| compound | space group | functional | average volume per atom [Å3/atom] | experiment |
|---|---|---|---|---|
| Chinese purple (BaCuSi2O6) | I41/acd | r2SCAN | 14.0 | volume 13.86 Å³/atom (diffraction) |
| TlAcGeS4 | P21/m | r2SCAN+rVV10 | 26.8 | - |